First-principles data

compound, symmetry, case, functional, remark, result, lab value
Sr2NbInO6, Fm-3m, at 3 GPa, PET-OMat-S+D3(BJ) (machine-learned potential), -, atomic volume 13.7 Å³/atom, Sr2NbInO6 (P21/c) at ambient pressure: volume = 13.35 Å³/atom (diffraction)
LiNbS3, R3c, -, WC, doubtful: it includes the strain energy of another functional's geometry, ΔHf -0.97 eV/atom, -
sulvanite Cu3NbS4, P-43m, "+2% uniaxial strain along [001], other dimensions held", PBEsol, -, ⟨dNN⟩ 2.321 Å; smallest first-neighbour distance of sulfur 2.305 Å; longest S bond length in the first coordination shell 2.355 Å, -
Ir5Ni3Ge4, Pmm2, -, AM05, doubtful: it includes the strain energy of another functional's geometry, ΔHf -0.13 eV/atom, -
GeTe, -, sheet, PW91+SOC, -, E_vac − E_CBM 3.43 eV, -
Pb3Ti2SnO9, Pm, -, PBE0, -, calculated band gap 3.86 eV, -
Ta2W2Se5Te3, P3m1, "+4.5% biaxial strain in the (0001) plane, other dimensions held", rev-vdW-DF2, "doubtful: the average over energy may be far from the value at the Fermi level itself, and can even change the other way", DOS within ~0.4 eV of EF 0.392 states/eV per atom, -
TaNbC2, P-6m2, "+1.6% biaxial strain in the (0001) plane, other dimensions held", PBE, -, DOS within ~0.2 eV of EF 0.428 states/eV per atom; ⟨vF⟩ 6.316 10⁵ m/s, -
Pd5CuSn6, P-3m1, -, PBEsol, -, DOS within ~0.4 eV of EF 0.410 states/eV per atom, -
AlB2As3, P-3m1, -, r2SCAN+D4, -, DOS within ~0.4 eV of EF 0.326 states/eV per atom, -
β-Si3N4, -, +1.6% uniaxial strain along [0001], PBE, -, conduction-band effective mass 0.50 m0, "Si3N4 (amorphous): electron mass = 0.5 m_e (film, approximate value)"
BiPSeTe2, R3m, -, PBE+D3(BJ), -, ΔHf -0.06 eV/atom, -
WMoSe3Te, P3m1, +1% biaxial strain in the (0001) plane, PET-MAD-S 1.6+D3(BJ) (machine-learned potential), -, atomic volume 22.2 Å³/atom, -
Mg4SSe3, R3m, -, HSE06, -, "calculated direct gap Eg,dir 3.547 eV", -
CrMnO4, Cmmm, +1.6% uniaxial strain along [001], MACE-MPA-0 (machine-learned potential), -, atomic volume 9.9 Å³/atom, "unstrained CrMnO4 (Cmcm): volume = 12.84 Å³/atom (298 K, diffraction)"
HfZrSi2Se8, I-4m2, -, MACE-MPA-0 (machine-learned potential), -, atomic volume 26.0 Å³/atom, -
HfZr2NbO8, P-42m, at 7.5 GPa, PBEsol, -, atomic volume 10.5 Å³/atom, -
K4AgAuP2, C2/m, C2/m order with 100% unlike pairs, PBEsol, -, unit-cell parameter a 7.540 Å; unit-cell parameter b 9.724 Å; lattice constant c 5.933 Å; density 3.994 g/cm³; ⟨dNN⟩ 2.855 Å, -
KScHf2O6, Amm2, at 10 GPa, TPSS, -, calculated band gap 3.81 eV, -
CoNi3, R-3m, -, r2SCAN, -, atomic volume 10.6 Å³/atom, -
hexagonal close-packed Ru, -, +3.38% shear strain between [0001] and [1-100], EAM (force field), without LO-TO splitting, ω_max(Γ) 316 cm⁻¹, -
ZrTi3Se8, P-4m2, -1% biaxial strain in the (100) plane, PBEsol, -, calculated band gap 0.00 eV, -
Li2ClBr, R-3m, +0.75% shear strain between [1-100] and [0001], HSE06@PBE, -, calculated band gap 6.11 eV, -
BaCaTi2O6, P4/mmm, -1% uniaxial strain along [001], PET-OMAD-S (machine-learned potential), -, strain energy per atom 1.021 meV/atom; uniaxial stress σ (positive in tension) -2.800 GPa, -
HfSn3O8, C222, -, r2SCAN, -, atomic volume 13.7 Å³/atom, -
rammelsbergite (NiAs2), -, +1.6% biaxial strain in the (001) plane, LDA+SOC, -, calculated band gap 0.00 eV, "unstrained NiAs2 (β, rammelsbergite, marcasite type, Pnnm): band gap = 0.05 eV (ceramic, approximate thermal gap from 400-500 K data, sintered sample, resistivity versus temperature)"
rhombohedral Sb, -, -1% uniaxial strain along [11-20], MS2, doubtful, DOS within ~0.2 eV of EF 0.120 states/eV per atom, -
FePb2TaSe6, Fm-3m, -, PBE, -, "density 7.373 g/cm³; ⟨dNN⟩ 2.701 Å; unit-cell parameter a 10.04 Å; ⟨dNN⟩ (Se site, 2-fold coordination) 2.511 Å", -
C14 Laves phase TiFe2, -, +3% uniaxial strain along [11-20], RPBE, -, calculated band gap 0.00 eV, -
Ga5AlSb6, Cm, -, rSCAN, -, calculated band gap 0.57 eV, -
Ga4As3, R-3m, -, PET-OMat-S (machine-learned potential), without LO-TO splitting, ω_max(Γ) 145 cm⁻¹, -
Nb2Mo2SSe7, P3m1, -0.8% uniaxial strain along [1-100], PBE+D3(BJ), -, DOS within ~0.4 eV of EF 0.387 states/eV per atom; strain energy per atom 0.681 meV/atom; uniaxial stress σ (positive in tension) -1.236 GPa, -